DFT results

Within PBEsol, antifluorite dipotassium oxide (space group Fm-3m, No. 225) is found to have a volume of 21.3 Å³ per atom. Measurements on it find a volume of 22.22 Å³/atom (diffraction).

Within PBEsol, Cd2Mg4TeSe5 (space group P1, No. 1) (-2% [001] uniaxial strain) is found to have a volume of 27.7 Å³ per atom.